DFT results

| compound | symmetry | system | functional | remark | result | expt. |
|---|---|---|---|---|---|---|
| TaTi3Si8 | Pmm2 | - | RPBE | - | density of states N(E) averaged over approximately EF ± 0.4 eV 0.361 states/eV per atom | - |
| spinel Cr₂HgS₄ | - | +0.5% [001] uniaxial strain | PBEsol | - | density of states N(E) averaged over approximately EF ± 0.4 eV 0.090 states/eV per atom; spin polarization P close to the Fermi level 37.65 %; max. atomic spin moment ms 2.859 μB; strain energy Es 0.082 meV per atom; uniaxial tensile stress (negative in compression) 0.309 GPa | unstrained Cr2HgS4 (Fd-3m): ordered moment = 2.71 μB (for Cr, 4.2 K) |
| rhombohedral VInO₃ | R32 | - | r2SCAN | - | computed band gap Eg 0.00 eV | - |
| Ga6AlAs6Sb | Cm | - | GFN1-xTB (tight binding) | - | mean atomic volume 24.3 Å³ per atom | - |
| rhombohedral InLiCs₂Cl₆ | R3̄m | - | r2SCAN | - | mean atomic volume 28.2 Å³ per atom | volume = 28.02 Å³/atom (diffraction) |
| Sn3N4 | I-43d | - | SevenNet-l3i5 (machine-learned potential) | - | transverse acoustic velocity vT in polycrystalline form 2.686 km s⁻¹; θD from the mean sound velocity 356.4 K | - |
| orthorhombic Mn₂GeB | Pmn2₁ | - | PBEsol | - | density of states N(E) averaged over approximately EF ± 0.2 eV 0.702 states/eV per atom; spin polarization P close to the Fermi level -19.93 %; max. atomic spin moment ms 1.818 μB | - |
| TaWS2Se2 | P3m1 | +1.2% uniaxial strain along [1-100] | PBE+D3(BJ) | - | mean atomic volume 19.5 Å³ per atom | - |
| tetragonal SnHfSr₂O₆ | I4/m | ε_biax = -3% in the (001) plane | PBE | - | computed band gap Eg 4.68 eV | - |
| cubic TaBiPb₂O₆ | Fm3̄m | - | PET-MAD-S 1.6 (machine-learned potential) | - | mean atomic volume 15.4 Å³ per atom | - |
| tetragonal CuNaS | P4/nmm | +3% (001) biaxial strain, out-of-plane dimension fixed | LDA | doubtful: the gap is so narrow that the bands may be inverted | electron effective mass 0.08 m_e | - |
| orthorhombic SnGaCuAg₅ | Pmm2 | +0.75% [100] uniaxial strain | revPBE+D3(BJ) | - | density of states N(E) averaged over approximately EF ± 0.2 eV 0.268 states/eV per atom; strain energy Es 1.059 meV per atom; uniaxial tensile stress (negative in compression) 0.989 GPa | - |
| orthorhombic CoFeB₂ | Pmn2₁ | ε_biax = +0.75% in the (001) plane | PBE | - | net magnetic moment μ 0.29 Bohr magnetons per atom | - |
| orthorhombic ZnNi₂Mn | Pmmm | [010], [100] shear strain component = +4.5% | r2SCAN+rVV10 | - | density of states N(E) averaged over approximately EF ± 0.2 eV 0.358 states/eV per atom; Fermi-surface average of vF 5.840 10⁵ m/s; spin polarization P close to the Fermi level -0.17 %; max. atomic spin moment ms 3.723 μB | - |
| cubic NbTiBr₆ | Fm3̄m | at 1 GPa | LDA | - | mean atomic volume 31.1 Å³ per atom | - |
| orthorhombic Ag₅PS₄Cl₂ | Amm2 | +3% strain along the [001] axis, no transverse cell relaxation | PBEsol | - | electron effective mass 0.22 m_e | - |